Q: What does r²SCAN give for trigonal RaGaO6I [#149]?
A: The static k value is 10.

Q: What does r²SCAN give for orthorhombic CaAg2SiS4 [#23]?
A: The static k value is 14.

Task: estimate the r²SCAN result for scheelite-type ScVO4 (+2% equibiaxial strain in (110)).
Answer: static k value 23

Q: What does GGA-PBEsol give for triclinic LaTeO3F [#2] (+0.5% strain applied along the [100] axis)?
A: The static k value is 9.

Task: estimate the GGA-PBEsol result for orthorhombic CsAuCdSe2 [#67] (+0.75% equibiaxial strain in (001)).
Answer: static k value 12

Q: What does r²SCAN+D3(BJ) give for monoclinic Li2PtO3 [#12] (5 GPa)?
A: The static k value is 14.

Q: What does GGA-PBEsol give for Rb2NaLiSe2 [P-4m2]?
A: The static k value is 10.

Task: estimate the r²SCAN result for hexagonal BiTeF [#186] (+2% equibiaxial strain in (0001)).
Answer: static k value 64

Q: What does r²SCAN+D4 give for monoclinic LiAg2Ga3O6 [#12]?
A: The static k value is 11.

Task: estimate the GGA-PBEsol result for wurtzite BAs [#186].
Answer: static k value 10

Task: estimate the r²SCAN result for delafossite CuGaO2.
Answer: static k value 10

Q: What does GGA-PBEsol give for triclinic Bi5SbO8S [#1]?
A: The static k value is 37.

Task: estimate the r²SCAN result for monoclinic ordered CdS0.75Se0.25 [#8].
Answer: static k value 9

Q: What does GGA-PBEsol give for monoclinic MgY4Se7 [#8] (+1% strain applied along the [010] axis) (remark: doubtful)?
A: The static k value is 21.

Q: What does GGA-PBEsol give for Sc2O3 [Pbcn] (on the lattice of In2O3)?
A: The static k value is 46.
In experiments on unstrained Sc2O3 (Ia-3), the static permittivity is 14.

Q: What does r²SCAN give for orthorhombic BiPO4 [#63] (8 GPa) (remark: doubtful: two programs disagree under PBEsol)?
A: The static k value is 28.

Q: What does r²SCAN give for tetragonal Be2Zn3S4Se [#119]?
A: The static k value is 8.

Task: estimate the GGA-PBEsol result for monoclinic NaPS2 [#15].
Answer: static k value 65

Q: What does r²SCAN give for monoclinic Ca2TaNbO7 [#8]?
A: The static k value is 10.

Q: What does GGA-PBEsol give for monoclinic Ga4B2N4AsP [#8] (remark: doubtful)?
A: The static k value is 12.

Task: estimate the GGA-PBEsol result for monoclinic Na2Li2ZrO4 [#12].
Answer: static k value 11

Task: estimate the r²SCAN result for monoclinic SrLi2GeS2Se2 [#5] (+2% equibiaxial strain in (001)).
Answer: static k value 10

Task: estimate the SOGGA result for trigonal Be2SrAs2 [#164] (remark: doubtful).
Answer: static k value 17

Task: estimate the r²SCAN+D3(BJ) result for chalcopyrite AgGaS2 [I-42d] (+1.5% uniaxial strain along [001]).
Answer: static k value 9
Experimentally, unstrained AgGaS2 (I-42d) has a static permittivity of 8.41 (average over crystal directions).

Task: estimate the r²SCAN result for moissanite-6H (SiC) (+1% equibiaxial strain in (10-10)).
Answer: static k value 10
In experiments on unstrained SiC (α, 6H, P63mc), the static permittivity is 10.2.

Task: estimate the GGA-PBEsol result for monoclinic Na2HfBr6 [#12].
Answer: static k value 9

Task: estimate the r²SCAN result for rhombohedral K4AgCl5 [#166].
Answer: static k value 6

Q: What does r²SCAN+D3(BJ)-ATM give for hexagonal CsScS2 [#194]?
A: The static k value is 13.

Task: estimate the r²SCAN result for monoclinic CaTeO4 [#13] (cell parameters taken from CaWO4).
Answer: static k value 10

Q: What does GGA-PBEsol give for tetragonal ordered Ba0.5Ca0.5Te [#123]?
A: The static k value is 19.

Task: estimate the GGA-PBEsol result for NaSnCl3 [R3c].
Answer: static k value 16

Q: What does r²SCAN give for La2Sc3In2N7 [R3m] (on the lattice of Y2Sc3In2N7) (remark: doubtful)?
A: The static k value is 58.